{"formula": "CaScHf4Pt4Cu2Sn5Sb", "sg": "P3m1", "xc": "r2SCAN", "average volume per atom [A^3/atom]": 21}
{"formula": "RbKSi6As6", "sg": "Pm", "xc": "DD-r2SCANH with spin-orbit coupling", "minimum direct energy gap less the fundamental gap with the dielectric-dependent hybrid DD-r²SCANH [eV]": 0.02}
{"formula": "tetragonal CrB", "xc": "PBEsol", "rigidity modulus [GPa]": 245, "Young's modulus (Y) [GPa]": 586}
{"formula": "Na3Cu9Hf4Ti2O18", "sg": "C222_1", "case": "non-spin-polarized", "xc": "HSE06", "E_form [eV/atom]": -2.2}
{"formula": "TaWSi4", "sg": "P4/mmm", "xc": "r2SCAN, with independent particles", "extinction coefficient k of the film at 365 nm": 2.39, "refractive index n of the film at 365 nm": 3.97}
{"formula": "Li2HfP2", "sg": "P-3m1", "xc": "r2SCAN+rVV10", "E_form [eV/atom]": -1.1}
{"formula": "rhombohedral KNbO3", "xc": "r2SCAN+rVV10", "average volume per atom [A^3/atom]": 13, "measured": "KNbO3 (P4mm): volume = 12.98 Å³/atom (diffraction)"}
{"formula": "(100)-oriented Ti3NbC4 surface", "sg": "I4/mmm", "xc": "r2SCAN", "specific surface energy [J m⁻²]": 1.6}
{"formula": "Tl4PbTeBr8", "sg": "I-4", "xc": "r2SCAN+rVV10", "rigidity modulus [GPa]": 7, "Young's modulus (Y) [GPa]": 19}
{"formula": "ordered Na0.5Li1.5CuSn", "sg": "P-4m2", "xc": "r2SCAN", "density [g/cm^3]": 5.14, "energy above the convex hull of competing phases [meV per atom]": 58, "cohesion energy [eV/atom]": 2.75, "density of states at the Fermi energy [per eV per atom]": 0.29}
{"formula": "LBO (LiB3O5)", "sg": "Pna21", "xc": "r2SCAN", "rigidity modulus [GPa]": 49, "Young's modulus (Y) [GPa]": 125}
{"formula": "tetragonal AgI", "sg": "P4/nmm", "xc": "r2SCAN", "high-frequency dielectric constant ε∞ (r2SCAN)": 5.19, "measured": "AgI (phase not stated): electronic permittivity = 4.85 (square of refractive index, labelled sodium D line)"}
{"formula": "Nb2SnB", "sg": "P6_3/mmc", "xc": "PBEsol", "bulk modulus [GPa]": 167}
{"formula": "NH4AlGeO4", "sg": "Pna2_1", "xc": "r2SCAN", "rigidity modulus [GPa]": 22, "Young's modulus (Y) [GPa]": 58}
{"formula": "MgGaAsS", "sg": "R3m", "xc": "r2SCAN", "magnetic moment per atom [Bohr magnetons per atom]": 0.0}
{"formula": "TiO2", "sg": "P321", "xc": "HSE06", "magnetic moment per atom [Bohr magnetons per atom]": 0.0}